Comparing methods with experiment: lattice constant a

CsOs2O6 (Fd-3m). Calculations give 10.05 Å with LDA, 10.14 Å with HSE, 10.15 Å with r²SCAN, 10.24 Å with GGA-PBE and 10.17 Å with GGA-PBEsol. Measurements give 10.148 Å (beta-pyrochlore, cubic, 300 K, powder XRD).

RbBS2 (R-3c). Calculations give 16.04 Å with HSE. Measurements give 15.813 Å (diffraction).

NaLi3H8N4 (I-4). Calculations give 4.96 Å with GGA-PBEsol. Measurements give 5.072 Å (X-ray diffraction).

ZnCo2O4 (Fd-3m). Calculations give 8.052 Å with PBE0, 8.039 Å with GGA-PBEsol, 7.95 Å with LDA, 8.052 Å with HSE and 8.152 Å with GGA-PBE. Experiment gives 8.047 Å (spinel), 8.124 Å (spinel) and 8.11 Å (spinel structure).

rock-salt CsF. Calculations give 6.211 Å with BEEF-vdW, 6.066 Å with HSE, 5.957 Å with GGA-PBEsol, 6.117 Å with GGA-PBE and 6.014 Å with r²SCAN. Measurements give 6.008 Å, 6.01 Å (rock-salt, 298 K), 6.02 Å (293 K) and 6 Å (rock-salt).

BaCdPF (P4/nmm). Calculations give 4.298 Å with GGA-PBEsol, 4.253 Å with LDA and 4.347 Å with r²SCAN. In the lab it is 4.33 Å (powder).

CsZnSb (P63/mmc). Calculations give 4.595 Å with HSE and 4.565 Å with r²SCAN. In the lab it is 4.559 Å (single crystal, 100 K, single-crystal X-ray diffraction).

TlInS2-III. Calculations give 3.863 Å with r²SCAN and 3.826 Å with GGA-PBEsol. Measurements give 3.83 Å (X-ray diffraction) and 3.81 Å (diffraction).

β-WSnO4. Calculations give 7.348 Å with r²SCAN. In the lab it is 7.299 Å.

NbMnGe (P-62m). Calculations give 6.443 Å with GGA-PBEsol and 6.379 Å with LDA. In the lab it is 6.54 Å (hexagonal) and 6.54 Å (diffraction).

Ba2CaReO6 (I4/m). Calculations give 5.878 Å with GGA-PBEsol and 5.917 Å with r²SCAN. Experiment gives 5.896 Å (diffraction) and 5.902 Å (20 K, powder X-ray diffraction).

AgLa (Pm-3m). Calculations give 3.752 Å with GGA-PBEsol. Measurements give 3.78 Å (CsCl type, 298 K).